DFT results

Compound	Symmetry	System	Theory	Formation energy [eV/atom]	lab value
Mg3Ti3CdC2	#160	-	r2SCAN	-0.53	-
RbNa3Th2P4	#164	-	r2SCAN+rVV10	-0.95	-
BaZn2O3	#36	-	r2SCAN	-2.05	-
CaC6	#194	NSP calculation	r2SCAN+rVV10	-0.07	-
Cs3As2Cl9	P-3m1	-	r2SCAN+rVV10	-1.61	-
Rb2PtAs2	#63	-	r2SCAN	-0.62	-
Fe3Pd2CuSb3	Cmme	-	r2SCAN	-0.09	-
NiSe2	#164	-	r2SCAN+rVV10	-0.34	NiSe2 (Pa-3): formation enthalpy -115.5 kJ/mol, or -0.399 eV/atom (298.15 K, direct reaction calorimetry)
AgTi2NbS6	#148	-	r2SCAN+rVV10	-1.24	-
FeOCl-type ZrNBr	-	-	HSE06+D3	-1.80	-
NbIrSn	Pnma	-	r2SCAN	-0.29	-
Zn(OH)2·H2O	P21/m	-	r2SCAN+rVV10	-1.15	-
rock-salt CuI	-	-	r2SCAN+D4	0.04	CuI (marshite, F-43m): formation enthalpy -67.8 kJ/mol, or -0.351 eV/atom (298 K)
YAgPo2	P-421m	-	r2SCAN+rVV10	-0.82	-
ThW2O8	#87	-	rev-vdW-DF2	-2.72	ThW2O8 (phase not stated): formation enthalpy -710.8 kcal/mol
SrVO3(OH)	#1	-	r2SCAN	-2.60	-
HfVGe	I4/mmm	-	r2SCAN+rVV10	-0.70	-
ThVN3	#161	-	r2SCAN	-1.49	-
LaRu3B2	#191	-	r2SCAN	-0.44	-
HfSeS	#11	-	r2SCAN+rVV10	-1.67	-
UO2Br2	#62	-	r2SCAN	-2.38	UO2Br2 (phase not stated): formation enthalpy -276.6 kcal/mol (298 K)
Al4CO4	Cmc21	-	r2SCAN	-2.51	formation enthalpy -2303 kJ/mol (powder, 298.15 K, vapour pressure measurements)
Rh3Ga4	#166	-	r2SCAN	-0.64	-
Y3SbO7	#63	-	r2SCAN	-3.25	-